Simulation summary

Formula, Symmetry, Case, Functional, Remark, Calculated band gap by G0W0 [eV], expt.
Th₂SrBaRb₂Cs₂O₈, "P2, No. 3", -, G₀W₀@r2SCAN, -, 5.08, -
Sn3Br4F8, P21/c, -, G₀W₀@r2SCAN, -, 4.47, -
KAgS, P4/nmm, -, G₀W₀@r2SCAN, -, 2.00, -
Sc₂BiSbO₈, "P2, No. 3", -, G₀W₀@r2SCAN, -, 3.52, -
Sr₂CN₂F₂, "P-3m1, No. 164", -, G₀W₀@r2SCAN, -, 6.43, -
Sc₂Pr₂BaO₇, "P4₂/mnm, No. 136", against: Si, G₀W₀@r2SCAN, 4f levels left out, 5.95, -
Y2SiO5, P21/c, -, G₀W₀@r2SCAN, -, 7.54, Y2SiO5 (C2/c): optical gap 6.69 eV (8 K)
Li2(NH3)Te, P3m1, -, G₀W₀@r2SCAN, -, 4.53, -
GeP₂S₆, "R3, No. 146", -, G₀W₀@r2SCAN, -, 1.97, -
Ge2Se3S, I212121, -, G₀W₀@r2SCAN, -, 2.29, -
In₃BiS₆, "C2/m, No. 12", -, G₀W₀@r2SCAN, -, 1.93, -
AgBe6Au11O24, C2/m, -, G₀W₀@r2SCAN, -, 2.53, -